Simulation summary

orthorhombic TiGe<sub>3</sub>O<sub>8</sub> (No. 47), Sb-on-Ge substitution (Sb<sub>Ge</sub>) (site 2 of 3), 1 of 9 replaced by DFT (r2SCAN) → length of lattice vector a 2.905 Å, unit cell dimension b 6.363 Å, cell length c 6.379 Å, mean dopant-site bond length (CN = 6) 1.970 Å, lattice volume change on a per-atom basis 2.276 %
SbAsS3 (Pnma), Hg substituting for Sb, 1 in 8 by r²SCAN+D3(BJ) (remark: doubtful: the cells may differ in a second way, such as a distortion that only some of them made, so their differences needn't come from the stated change) → length of lattice vector a 11.39 Å, unit cell dimension b 3.728 Å, cell length c 11.17 Å, lattice volume change on a per-atom basis 0.679 %
scheelite-type SrMoO<sub>4</sub>, Ca-on-Sr substitution (Ca<sub>Sr</sub>), 1 of 8 replaced by DFT (r2SCAN) → length of lattice vector a 5.390 Å, cell length c 11.91 Å, mean dopant-site bond length (CN = 8) 2.517 Å, lattice volume change on a per-atom basis -1.419 %
Sc6GaN7 (I4/mmm), C substituting for N (site 1 of 4), 2.86% C by DFT (r2SCAN) (remark: doubtful: the cells may differ in a second way, such as a distortion that only some of them made, so their differences needn't come from the stated change) → length of lattice vector a 3.175 Å, cell length c 31.16 Å, mean dopant-site bond length (CN = 6) 2.240 Å, lattice volume change on a per-atom basis 0.664 %
Au2Cu3 (P4/m), Ag substituting for Au, 1 in 12 by DFT (r2SCAN) → length of lattice vector a 6.207 Å, cell length c 3.621 Å, mean dopant-site bond length (CN = 12) 2.726 Å, lattice volume change on a per-atom basis -0.088 %
Cr3Si-type Nb<sub>3</sub>Al by DFT (r2SCAN) → length of lattice vector a 5.183 Å, D<sub>calc</sub> 7.290 g/cm³, mean nearest-neighbour distance 2.668 Å, average distance between Al and its 12 nearest neighbours 2.898 Å; vs experimental value: a = 5.186 Å (A15, ceramic, sintered), density 7.29 g/cm³
tetragonal EuCoGe<sub>3</sub> (No. 107) by DFT (PBEsol) → length of lattice vector a 4.242 Å, cell length c 9.771 Å, D<sub>calc</sub> 8.098 g/cm³, mean nearest-neighbour distance 2.436 Å, minimum atomic pair distance r<sub>min</sub> 2.244 Å; vs experimental value: a = 4.319, c = 9.885 Å (BaNiSn3-type tetragonal, single crystal, x-ray diffraction)
orthorhombic Ta<sub>2</sub>NbAsP<sub>2</sub> (No. 38) by DFT (r2SCAN) → length of lattice vector a 3.356 Å, unit cell dimension b 10.08 Å, cell length c 5.813 Å, D<sub>calc</sub> 9.993 g/cm³, mean nearest-neighbour distance 2.552 Å, minimum atomic pair distance r<sub>min</sub> 2.538 Å
M-YTaO<sub>4</sub>, Cu-on-Ta substitution (Cu<sub>Ta</sub>), 25% Cu substitution by DFT (r2SCAN) → length of lattice vector a 6.926 Å, unit cell dimension b 10.96 Å, cell length c 5.043 Å, lattice volume change on a per-atom basis -0.523 %
CaScAsO (Pmma), S substituting for O, 1 in 8 by DFT (r2SCAN) → length of lattice vector a 6.147 Å, unit cell dimension b 4.121 Å, cell length c 6.685 Å, mean dopant-site bond length (CN = 4) 2.514 Å, lattice volume change on a per-atom basis 2.622 %
cubic Ti<sub>6</sub>PdAu (No. 200), Zn-on-Pd substitution (Zn<sub>Pd</sub>), 1 of 4 replaced by DFT (r2SCAN) → length of lattice vector a 5.064 Å, mean dopant-site bond length (CN = 12) 2.842 Å, lattice volume change on a per-atom basis 0.040 %
lacunar spinel Mo<sub>4</sub>AlS<sub>8</sub> (No. 216) by DFT (PBEsol) → length of lattice vector a 9.662 Å; vs experimental value: a = 9.729 Å (300 K, X-ray powder diffraction)
tetragonal Sr<sub>2</sub>CoPdN (No. 123), K-on-Sr substitution (K<sub>Sr</sub>), 1 of 12 replaced by DFT (r2SCAN) → length of lattice vector a 5.411 Å, cell length c 3.471 Å, mean dopant-site bond length (CN = 2) 2.792 Å, lattice volume change on a per-atom basis 0.820 %
Pb5SnSe3Te3 (Cm) by DFT (r2SCAN) → length of lattice vector a 14.86 Å, unit cell dimension b 4.474 Å, cell length c 12.76 Å
La2Ag3CuAl4 (P-4m2), Ga substituting for Al (site 2 of 3), 5% Ga by DFT (r2SCAN) → length of lattice vector a 4.429 Å, cell length c 10.59 Å, mean dopant-site bond length (CN = 4) 2.636 Å, lattice volume change on a per-atom basis -0.027 %
NiAs-type SnCu (No. 194), Fe-on-Sn substitution (Fe<sub>Sn</sub>), 1 of 16 replaced by DFT (r2SCAN) → length of lattice vector a 4.107 Å, cell length c 5.008 Å, mean dopant-site bond length (CN = 6) 2.635 Å, lattice volume change on a per-atom basis -1.648 %